Calculated properties

CaPdAg (Imma) | PBEsol | isotropic aggregate VP: 4.359 km s⁻¹ | vt (polycrystal): 2.253 km s⁻¹ | ΘD (elastic): 278.7 K
Pt1 Zn3 (I4/mmm) | r2SCAN | theoretical density: 11.66 g cm⁻³ | mean nearest-neighbour distance: 2.646 Å | a: 3.742 Å | lattice parameter c: 7.958 Å | mean distance between the platinum site and the 12 closest atoms: 2.703 Å
Sb3 Se2 (R-3m) | PET-OMAD-S (machine-learned potential) (remark: without LO-TO splitting) | highest phonon wavenumber at q = 0 (without LO–TO splitting): 196 cm⁻¹
Ag1 Mg1 O6 S1 Se1 (Cm) | LDA (remark: doubtful: it includes the strain energy of another functional's geometry) | enthalpy of formation: -1.4 eV/atom
Cu1 Gd1 O2 (P63/mmc) | r2SCAN | calculated VBM–CBM gap: 2.7 eV
Be1 Sb2 Si1 (I-42d) | r2SCAN+SOC | atomic volume: 25 Å³/atom
Ge1 Ti1 V1 (I4/mmm) | PBEsol | in-plane ρλ product: 13.22 10⁻¹⁶ Ω m² | ρλ product along [001]: 15.64 10⁻¹⁶ Ω m² | ν (Hill average): 0.327
Fe2 Ni3 Pd1 (P4/mmm) | PBEsol | magnetization M: 1.2 μB per atom
Ga4 N3 P1 (P3m1) | MACE-MPA-0 (machine-learned potential) | enthalpy of formation: -0.3 eV/atom
ZrTiSnS6 (P3m1), -2% uniaxial strain along [11-20] | r2SCAN+D3(BJ) | a: 3.582 Å | lattice parameter c: 17.54 Å | theoretical density: 3.885 g cm⁻³ | mean nearest-neighbour distance: 2.505 Å | min. Zr–1NN distance: 2.535 Å | largest Zr–ligand distance in the first coordination shell: 2.550 Å
SrThCl6 (R-3) | r2SCAN+D4 | static dielectric constant ε0: 7
ScAuO2 (P63/mmc), -0.5% biaxial strain in the (0001) plane | PBEsol | directionally averaged hole effective mass (harmonic mean): 0.589 m0 | strain-induced change in total energy: 0.534 meV per atom | average in-plane stress (tensile positive): -1.091 GPa
Cl1 I5 Ir1 P3 Rh2 (Cm) | rVV10 | VRH shear modulus G: 16.88 GPa | isotropic Young's modulus in the Voigt–Reuss–Hill (VRH) scheme: 44.56 GPa | highest phonon frequency at q = 0 for the cell used in the calculation: 392.3 cm⁻¹ | mixing enthalpy with respect to P31m Rh3P3I5Cl and P31m Ir3P3I5Cl: -2.130 meV per atom | ν (Hill average): 0.320
TiHfW2N4 (Pmm2) | LDA | average DOS within approximately ±0.2 eV of the Fermi level: 0.360 states/eV per atom | max. atomic spin moment ms: 0.000 μ_B
Ca3 Mg1 O1 (Pm-3m) | HSE06 (remark: doubtful: it includes the strain energy of another functional's geometry) | enthalpy of formation: -1.1 eV/atom
Mo2Cr3Fe (R-3m), +3% uniaxial strain along [11-20] | r2SCAN | lowest q = 0 optical phonon frequency ν_opt (minus sign if imaginary): 115.4 cm⁻¹
Cr1 Mo1 Ni8 (P4/m) | HSE06 | lowest q = 0 optical phonon frequency ν_opt (minus sign if imaginary): 145.0 cm⁻¹
Ca2 F6 Mg1 (P-31m), uniaxial strain ε = +1.5% along [0001] | PBEsol | lowest q = 0 optical phonon frequency ν_opt (minus sign if imaginary): -58.13 cm⁻¹ | average high-frequency dielectric constant: 2.178 | isotropically averaged refractive index n(λ → ∞): 1.476 | birefringence n∥ − n⊥ relative to the optic axis: -0.043
Al6MoWCo4 (I4/mmm) | revTPSS | magnetization M: 0.1 μB per atom
Sc3Pb2 (R-3m) | r2SCAN | lowest q = 0 optical phonon frequency ν_opt (minus sign if imaginary): 19.15 cm⁻¹
Co2RuSi2 (Fmmm) | MACE-MPA-0 (machine-learned potential) | highest phonon frequency at q = 0 for the cell used in the calculation: 523.0 cm⁻¹
IrNiCu (I4mm) | PBEsol | C13: 206.1 GPa | C33: 264.4 GPa | C44: 139.6 GPa | ν (Hill average): 0.320 | isotropic aggregate VP: 5.102 km s⁻¹ | vt (polycrystal): 2.623 km s⁻¹
Au2 Co1 S4 Sn1 (I-42m) | MGGAC | calculated VBM–CBM gap: 0.0 eV
wurtzite InP (P63mc), uniaxial strain ε = -2.4% along [11-20] | HSE06 | atomic volume: 25 Å³/atom; vs measured: unstrained InP (F-43m): volume = 25.41 Å³/atom (diffraction)